DFT results

PBE0@PBE run on cubic InP(110) surface (space group F-43m), 8.4 Å film finished: ionization energy = 5.99 eV; vs measured: ionisation energy 5.69 eV ((110) face, photoelectric threshold)
LAK run on cubic GaP(110) surface, 11.5 Å film (remark: doubtful: it includes the strain energy of another functional's geometry) finished: surface energy = 0.92 J/m²; vs measured: surface energy 1.9 J/m² (zinc-blende, (110) face)